According to r2SCAN meta-GGA, ScPtGa₂ in #63 has an E_f of -1.0 eV per atom.
According to r2SCAN meta-GGA, LiVN2 in R3m has an E_f of -0.7 eV per atom.
At the r2SCAN meta-GGA level, Zr₉Be₈Si₄Te₃ in #189 shows an E_f of -0.8 eV per atom.
When OsAl (Pm-3m) is measured, the formation enthalpy is -77 kJ/mol (powder, direct synthesis calorimetry). At the DFT (PBE) level, CsCl-type OsAl shows an E_f of -0.4 eV per atom.
At the r2SCAN+rVV10 level, Cs₃Bi₂Br₉ perovskite shows an E_f of -1.4 eV per atom.
At the r2SCAN+rVV10 level, BaSrI₃ in #8 shows an E_f of -1.8 eV per atom.
According to r2SCAN meta-GGA, ScMgIn in #65 has an E_f of -0.3 eV per atom.
At the r2SCANh level, RbAgO2 in Cmcm shows an E_f of -0.7 eV per atom.
According to HSE06 hybrid DFT, AcGaO₃ in #167 has an E_f of -2.8 eV per atom.
At the r2SCAN meta-GGA level, Zr₂PdIn₈ in #123 (spin-restricted) shows an E_f of -0.3 eV per atom.
According to r2SCAN meta-GGA, α′-NaV₂O₅ has an E_f of -2.6 eV per atom.
At the DFT (PBEsol) level, Sc2TiTaN5 in Cm shows an E_f of -1.6 eV per atom.
According to DFT (PBE), NaOCN in Fdd2 has an E_f of -0.9 eV per atom.
According to r2SCAN meta-GGA, NaLi₂Cl₃ in #136 has an E_f of -2.0 eV per atom.
At the HSEsol level, CdAl2Se4 in Pc shows an E_f of -0.9 eV per atom.
At the r2SCAN+rVV10 level, Tl₂Bi₂MnSe₅ in #166 shows an E_f of -0.5 eV per atom.